Computed values

NbW3S8 (niobium tungsten sulfide) (P-6m2, no. 187), +1% uniaxial strain along [0001] | r2SCAN | calculated energy band gap: 0.00 eV
BaCaNb2O6 (P4/mmm), +1.8% shear strain between [001] and [110] | MACE-MPA-0 (machine-learned potential) | elastic strain energy: 0.535 meV/atom | shearing stress (τ): 0.696 GPa
ordered Hg0.5Zn0.5S (Cm, no. 8), -0.8% biaxial strain in the (001) plane | HSE06@PBE | calculated energy band gap: 1.46 eV
GaInPAs (Cm, no. 8), -0.75% biaxial strain in the (001) plane | PBE | elastic strain energy: 1.039 meV/atom | mean in-plane stress (negative in compression): -0.837 GPa
CdPtF6 (cadmium platinum fluoride) (R-3m, no. 166) | SevenNet-0 (machine-learned potential) | mean atomic volume: 17.1 Å³ per atom; vs experiment: CdPtF6 (R-3): volume 13.82 Å³/atom (diffraction)
LiAg3Cl4 (lithium silver chloride) (C2/m, no. 12) | GFN1-xTB (tight binding) (remark: doubtful: it relaxed to a cell whose proportions differ from the given one's by over 8%; without LO-TO splitting) | highest phonon wavenumber at q = 0 (without LO–TO splitting): 286 1/cm
CdBaN2C2S2Cl2 (Pm, no. 6) | SevenNet-l3i5 (machine-learned potential) | min. optical phonon freq. at Γ (imag. as negative): 15.32 1/cm
Ge4S2SeTe (Pm), +2% biaxial strain in the (001) plane, other dimensions held | GW (G0W0 from PBE) | calculated minimum direct band gap: 1.154 eV
NbReTe4 (niobium rhenium telluride) (P-6m2, no. 187) | LDA | near-Fermi-level density of states (DOS, window half-width ≈ 0.2 eV): 0.822 states/eV per atom
HfCrN2 (hafnium chromium nitride) (P3m1, no. 156) | PET-OMat-S (machine-learned potential) | ΔH_f: -0.92 eV/atom
HfMoN2 (P-3m1), +2% biaxial strain in the (11-20) plane | r2SCAN+rVV10 | near-Fermi-level density of states (DOS, window half-width ≈ 0.2 eV): 0.265 states/eV per atom
ZrCrN2 (P4/mmm) | r2SCAN | magnetization M: 0.77 Bohr magnetons per atom